## Hg3Te2F2 [I213]
r2SCAN meta-GGA results
volume: 25.8 Å³ per atom

## monoclinic calcium ferrate(IV) [P2_1/c]
HSE06 hybrid DFT results
net magnetic moment: 0.00 μB per atom

## CaMoN2 [P-6m2], no spin
r2SCAN meta-GGA results
volume: 11.2 Å³ per atom

## ilmenite-type CuVO3 [R-3]
r2SCAN+rVV10 results
bulk modulus: 178 GPa

## orthorhombic tantalum rhenium boride TaRe2B6 [Cmcm]
DFT (PBE) results
net magnetic moment: 0.00 μB per atom

## PdGa [P213]
DFT (PBE) results
formation energy: -0.65 eV per atom
experiment: formation enthalpy -143.2 kJ/mol, or -0.7421 eV/atom (powder, direct synthesis calorimetry)

## monoclinic lithium lanthanum vanadium oxide LiLa2VO6 [P2_1/c]
HSE06 hybrid DFT results
calculated band gap: 3.27 eV

## orthorhombic selenium dioxide [Pmc2_1]
r2SCAN+rVV10 results
density: 3.96 g/cm³
energy above competing phases: 51 meV/atom
cohesive energy: 3.50 eV/atom
experiment: SeO2 (downeyite, P42/mbc): density 4.161 g/cm³ (X-ray)

## orthorhombic W-Ni-Ir compound WNiIr [Ama2]
r2SCAN meta-GGA results
formation energy: -0.19 eV per atom

## cubic lithium antimonide [Pm-3n]
DFT (PBE) results
formation energy: -0.62 eV per atom

## rhombohedral thulium bismuth oxide TmBiO3 [R-3]
r2SCAN meta-GGA results
volume: 17.0 Å³ per atom

## hexagonal nickel palladium oxide NiPdO2 [P6_3/mmc]
r2SCAN meta-GGA results
remark: the magnetic order is undecided
largest atomic moment: 1.00 μB
magnetisation: 0.00 T
size of the spin polarisation at Fermi level: 0.0 %
lead of parallel spins over the best other order: -2 meV per magnetic atom

## Ba2FePtO6 [R-3m]
r2SCAN meta-GGA results
volume: 13.6 Å³ per atom

## ScUS3 [Cmcm]
r2SCAN meta-GGA results
density: 5.94 g/cm³
energy above competing phases: -30 meV/atom
cohesive energy: 5.77 eV/atom

## cubic barium strontium niobium oxide BaSrNb2O6 [Fm-3m]
r2SCAN meta-GGA results
density: 6.24 g/cm³
energy above competing phases: 6 meV/atom
cohesive energy: 6.47 eV/atom
states at Fermi level: 0.24 per eV per atom

## hexagonal vanadium arsenide [P6_3/mmc]
DFT (PBEsol) results
formation energy: -0.53 eV per atom

## rhombohedral terbium scandium sulfide Tb3ScS6 [R3], permittivity: PBEsol
an optimally tuned hybrid with PBEsol's permittivity results
remark: 4f levels left out
calculated band gap: 3.55 eV

## monoclinic potassium barium niobium selenide KBaNbSe4 [P2_1/m]
DFT (PBE) results
density: 3.98 g/cm³
energy above competing phases: -28 meV/atom
cohesive energy: 4.20 eV/atom

## monoclinic lithium manganese oxide LiMn4O8 [Pm]
r2SCAN+U results
net magnetic moment: 0.00 μB per atom

## rhombohedral lithium gold chloride LiAuCl2 [R-3m]
r2SCAN meta-GGA results
density: 5.32 g/cm³
energy above competing phases: 19 meV/atom
cohesive energy: 3.08 eV/atom

## rhombohedral actinium nickel cobalt oxide Ac2NiCoO6 [R-3]
r2SCAN+U results
magnetisation: 0.29 T
lead of parallel spins over the best other order: 59 meV per magnetic atom

## monoclinic lithium nickel fluoride LiNiF4 [P2_1/c], element: Li
r2SCAN+U results
energy above rivals once emptied of Li: 69 meV per atom

## orthorhombic calcium niobium fluoride CaNbF7 [Pmmn]
HSE06 hybrid DFT results
formation energy: -3.56 eV per atom

## monoclinic Cr2CClF [P2/m]
r2SCAN+rVV10 results
net magnetic moment: 0.00 μB per atom